First-principles data

Task: estimate the DFT-HSE06 result for Am1 O7 Si2 V1 in C2.
Answer: calculated band gap 2.9 eV

Q: What does DFT-HSE06 give for C1 S2 Sc6 Se3 in C2/m?
A: The calculated band gap is 0.0 eV.

Q: What does DFT-HSE06 give for CaLaGa3O7 (calcium lanthanum gallium oxide) in Cmm2?
A: The calculated band gap is 5.0 eV.

Q: What does DFT-HSE06 give for MgNiCo5O12 (magnesium nickel cobalt oxide) in P1?
A: The calculated band gap is 2.5 eV.

Task: estimate the DFT-HSE06 result for CoRhTe4 (cobalt rhodium telluride) in P21/c.
Answer: calculated band gap 0.0 eV

Q: What does DFT-HSE06 give for Ba4AgTa3O12 in Im-3m?
A: The calculated band gap is 2.3 eV.

Q: What does DFT-HSE06 give for Al2 Ba1 S6 Si1 in P1?
A: The calculated band gap is 3.8 eV.

Task: estimate the DFT-HSE06 result for Tb3CuSnS7 in P63 (remark: 4f levels left out).
Answer: calculated band gap 2.6 eV

Q: What does r2SCAN+rVV10 give for NaBaCdAs2 (sodium barium cadmium arsenide) in C2/m?
A: The calculated band gap is 0.2 eV.

Q: What does DFT-r2SCAN give for the Ag-Au-Sn compound Ag3AuSn6 in P21/c?
A: The calculated band gap is 0.0 eV.

Task: estimate the r2SCAN+U result for Li2MgCr3(SO4)6 in P1.
Answer: calculated band gap 0.3 eV

Task: estimate the DFT-HSE06 result for Bi2MgTe4 (bismuth magnesium telluride) in R-3m.
Answer: calculated band gap 1.2 eV

Q: What does DFT-HSE06 give for the Ba-Ca-Rh compound BaCaRh4 in F-43m?
A: The calculated band gap is 0.0 eV.

Q: What does GW (G₀W₀@r2SCAN) give for LiMg4Os2H13 in P63/mmc?
A: The calculated band gap is 5.1 eV.

Q: What does DFT-HSE06 give for KAuH2F8 in C2/m?
A: The calculated band gap is 4.4 eV.

Task: estimate the DFT-HSE06 result for N2 O11 Sr2 Ti6 in Cm.
Answer: calculated band gap 3.2 eV

Q: What does DFT-HSE06 give for G-La2Si2O7?
A: The calculated band gap is 6.9 eV.

Q: What does DFT-HSE06 give for SrCoAs2O7 in P21/c?
A: The calculated band gap is 4.2 eV.

Q: What does DFT-r2SCAN give for the Nb-Pd-Bi compound NbPd9Bi2 in P4/mmm?
A: The calculated band gap is 0.0 eV.

Task: estimate the DFT-r2SCAN result for Y6Co2Te (yttrium cobalt telluride) in Immm.
Answer: calculated band gap 0.0 eV

Q: What does DFT-HSE06 give for Al7 C3 N3 in P63mc?
A: The calculated band gap is 0.0 eV.

Task: estimate the DFT-HSE06 result for C9H8S3 in P212121.
Answer: calculated band gap 3.3 eV

Q: What does DFT-HSE06 give for Br1 Cl4 Np1 in P-1?
A: The calculated band gap is 1.8 eV.

Q: What does DFT-HSE06 give for Ag3ZnCr8Se16 (silver zinc chromium selenide) in R3m?
A: The calculated band gap is 0.0 eV.

Q: What does DFT-HSE06 give for Bi1 Eu1 Na3 P2 Sr2 in Amm2?
A: The calculated band gap is 1.0 eV.

Q: What does DFT-HSE06 give for alpha-SrUO4?
A: The calculated band gap is 3.5 eV.

Q: What does DFT-HSE06 give for Rb2PaUSe6 (rubidium protactinium uranium selenide) in Fm-3m?
A: The calculated band gap is 1.1 eV.

Q: What does DFT-HSE06 give for FeBr2 (iron bromide) in C2/m?
A: The calculated band gap is 3.2 eV.

Task: estimate the GW (G₀W₀@r2SCAN) result for hexagonal SrAl2O4 in P63.
Answer: calculated band gap 7.2 eV
Experimentally, SrAl2O4 (P21) has an optical gap of 6.5 eV (onset of fundamental absorption in VUV spectra).

Q: What does DFT-HSE06 give for Cl2 La4 O1 S4 in Cmc21?
A: The calculated band gap is 3.9 eV.

Task: estimate the DFT-HSE06 result for Ba6CmO8 in Fm-3m.
Answer: calculated band gap 1.4 eV

Q: What does r2SCAN+U+rVV10 give for K3Co2Cl8 (potassium cobalt chloride) in P-1?
A: The calculated band gap is 0.0 eV.